Computed values

| Compound | Space group | System | Functional | Remark | Result | experiment |
|---|---|---|---|---|---|---|
| rhombohedral VO | R-3m | - | DFT (PBE) | - | volume 9.7 Å³/atom | VO (Fm-3m): volume = 8.74 Å³/atom (diffraction) |
| MgSO4 | Cmcm | +1.8% shear strain between [010] and [100] | PBE+D3(BJ) | doubtful | hole mass (harmonic mean over directions) 1.894 m_e | - |
| CsCl-type AlFe | - | +2% uniaxial deformation along [001] | DFT (LDA) | - | magnetic moment 0.33 μB/atom | - |
| orthorhombic MgLi2 | Cmcm | cell parameters taken from Li2In | PET-OMat-S (machine-learned potential) | - | shear modulus (Hill average) 8.69 GPa; Young's modulus (Hill average) 23.50 GPa; Poisson's ratio (Hill average) 0.352; longitudinal speed of sound in a polycrystal 5.802 km/s; transverse speed of sound in a polycrystal 2.774 km/s; elastic Debye temperature 349.8 K | - |
| CaMn2As2 | P-3m1 | -1% biaxial strain in the (0001) plane | SevenNet-0 (machine-learned potential) | - | volume 19.1 Å³/atom | - |
| TiSTe | - | sheet, uniaxial Δa/a0 = +3% at fixed transverse dimensions, with a the shortest lattice vector | DFT (r2SCAN) | - | mean distance to the nearest neighbour 2.534 Å; height between the outermost atoms 3.016 Å; shortest distance from S to its first shell of neighbours 2.403 Å; longest distance from S to its first shell of neighbours 2.423 Å | - |
| hexagonal MoW4NbC6 | P-6m2 | - | DFT (PBEsol) | - | calculated band gap 0.00 eV | - |
| Re3S4Cl | P-1 | -3% biaxial strain in the (001) plane | PET-OMAD-S+D3(BJ) (machine-learned potential) | - | volume 18.1 Å³/atom | - |